Calculated properties

PdNiSb4 (P4/mmm, tetragonal) was studied in LDA, where its electronic density of states near the Fermi level (within about 0.2 eV) equals 0.337 states/eV per atom.
CH4N2O (Pnma, orthorhombic) was studied in rVV10, where its directional harmonic mean hole mass ⟨1/mh*⟩⁻¹ equals 3.623 m_e.
MgLa2CoO6 (R-3, rhombohedral) (+1.6% uniaxial strain along [0001]) was studied in MS2, where its net magnetization equals 0.10 μB/atom.
Within PBEsol, Hf2ZrCo4Ge2Si2 (Immm, orthorhombic) is found to have a Debye temperature from elastic constants of 468.1 K.
Within PET-OMat-S (machine-learned potential), Ta4InC2As (P-6m2, hexagonal) is found to have an elastic constant C44 of 130.3 GPa, a Poisson's ratio (Voigt–Reuss–Hill average) of 0.247, a longitudinal wave velocity of the polycrystalline aggregate of 5.045 km/s, a transverse sound velocity vt of the polycrystalline aggregate of 2.924 km/s and a Debye temperature from elastic constants of 390.3 K.
Within rVV10, C4H8N2O2S (P-1) is found to have an average volume per atom of 9.3 Å3/atom. As measured, C4H8N2O2S (P-1) has a volume of 9.64 Å³/atom (173 K, diffraction).
indium monoantimonide (Pmna, orthorhombic) was studied in r2SCAN, where its average volume per atom equals 28.2 Å3/atom. In experiments on InSb (F-43m), the volume is 33.85 Å³/atom (diffraction).
Within PBEsol, VW7 (P4/mmm, tetragonal) (remark: without LO-TO splitting) is found to have a highest phonon wavenumber at q = 0 (without LO–TO splitting) of 283 cm-1.
CoSnTe (P21/c, monoclinic) was studied in PBEsol, where its average volume per atom equals 19.9 Å3/atom.
Within PBEsol, K3RbHgP2 (R3m, rhombohedral) is found to have a formation energy per atom of -0.36 eV/atom.
Within HLE17, SbB3N4 (Cm, monoclinic) (remark: doubtful: the gap is so narrow that the bands may be inverted) is found to have a directional harmonic mean hole mass ⟨1/mh*⟩⁻¹ of 1.491 m_e.
Within PET-OMat-S (machine-learned potential), In2AlN2As (P3m1, trigonal) (-2% biaxial strain in the (0001) plane) is found to have an E_strain of 5.860 meV per atom and an average in-plane stress (tensile positive) of -2.607 GPa.
NaHg2GaO4 (I-42m, tetragonal) was studied in r2SCAN, where its average volume per atom equals 15.4 Å3/atom.
Cu4Ga (I-42m, tetragonal) was studied in r2SCAN, where its formation energy per atom equals 0.21 eV/atom.
Within rev-vdW-DF2, rhombohedral arsenic (+2.4% biaxial strain in the (0001) plane) is found to have an E_strain of 9.676 meV per atom and an average in-plane stress (tensile positive) of 3.166 GPa.
NaAuS2 (C2/m) was studied in MACE-MPA-0 (machine-learned potential), where its formation energy per atom equals -0.51 eV/atom.